First-principles data

Formula	Symmetry	System	Functional	Remark	Theoretical energy band gap [eV]	experiment
CGe₂Si₃	#119	(100) surface plane, d_slab = 9.1 Å	DFT-LDA	-	0.00	-
ClNa	-	-	PBE+D3(BJ)	-	5.02	band gap 8.75 eV (rock salt, mostly low-temperature values)
2H-CuInO₂	-	(112̄0) surface plane, d_slab = 8.4 Å	HSEsol	-	1.43	-
ordered Li₂Si₀.₅Ge₁.₅O₅	#1	-	HSE06@PBE	-	5.76	-
Zn4Se3Te	Amm2	-	DFT (PBEsol)	-	0.71	-
anatase-type O₂Zr	#141	(001) surface plane, d_slab = 10.8 Å	HSE06@PBE	-	5.11	O2Zr (phase not stated): band gap 5.8 eV (gate oxide)
MoSeTe	-	isolated sheet	HSE06 hybrid DFT	-	0.00	-
rutile HfO₂	#136	(001) surface plane, d_slab = 6.4 Å	DFT (PBE)	-	4.19	bulk HfO2 (monoclinic, P21/c): band gap 6.0 eV (approximate)
CoIrRu₂	#139	(100) surface plane, d_slab = 5.6 Å	DFT-LDA	-	0.00	-
ordered Si₀.₇₅Ge₀.₂₅	#115	-	optB88-vdW	-	0.51	-
AlGa₂PSb₂	#156	(112̄0) surface plane, d_slab = 6.3 Å	RPBE	-	0.16	-
S₂Se₄Sn₃	#12	isolated sheet, 2 layers thick	HSE06@PBE	-	1.30	-
corundum-type In₂O₃	-	-	AM05	-	1.14	band gap 3.0 eV (corundum type, approximate)
BN	#187	isolated sheet, 3 layers thick	MS2	-	4.83	BN (P-6m2): optical gap 6.15 eV (nanostructure, 1 layer, 4 K, deep-UV reflectance contrast)
Be₂BiI	#156	(112̄0) surface plane, d_slab = 8.2 Å	r2SCAN meta-GGA	doubtful: the cells may differ in a second way, such as a distortion that only some of them made, so their differences needn't come from the stated change	0.71	-
tetragonal S₂Si	-	(110) surface plane, d_slab = 8.0 Å	HSE06@PBE	-	3.47	-
Zn3S2Se	P3m1	-	HSE06 hybrid DFT	-	2.81	-
Cd₃S₂Se	#156	-	HSE06 hybrid DFT	-	1.66	-
α-GeSe	#62	-	DFT-LDA	-	0.20	band gap 1.1 eV (orthorhombic distorted rocksalt)
In₆SSe₃Te₂	#8	-	HSE06 hybrid DFT	-	1.19	-
O₈PbSn₃	#65	(100) surface plane, d_slab = 3.4 Å	PBE+D3	-	0.00	-
SnPtS4	P2/m	-	HSE06@PBE	-	1.30	-
LaLuO₇Zr₂	#74	-	r2SCAN+rVV10	-	3.56	-
cinnabar CdTe	-	(101̄0) surface plane, d_slab = 9.1 Å	r2SCAN meta-GGA	-	0.96	CdTe (F-43m): band gap 1.4 eV (p-type electrode)
ordered Cs₁.₅K₀.₅Ag₂TiTe₄	#38	-	DFT (PBEsol)	-	0.87	-
monoclinic InSe	-	isolated sheet, 3 layers thick	PBE+D3(BJ)	-	1.38	InSe (layered, R3m): optical gap 1.73 eV (few layers, 3 layers, 8 K, photoluminescence)
SSeW	#12	isolated sheet, 2 layers thick	PBE0@PBE	-	2.45	SSeW (P3m1): optical gap 1.84 eV (film, 1 layer, photoluminescence band centre)
cuprostibite (Cu₂Sb)	-	(100) surface plane, d_slab = 4.0 Å	DFT (PBEsol)	-	0.00	bulk Cu2Sb (P4/nmm): band gap 0 eV (a metal, no gap)
Ni2HfTiO6	R3	-	DFT (PBE)	-	1.18	-
Ga2NP	P3m1	(11-20) surface, 7.1 Å film	DFT (PBE)	-	1.04	-
PbTh	#166	(112̄0) surface plane, d_slab = 8.7 Å	DFT-LDA	-	0.00	-
ZrGeTe4	Cmc21	sheet, 2 layers	HSE06 hybrid DFT	-	0.97	bulk ZrGeTe4 (Cmc21): band gap 0.5 eV (photoresponse onset)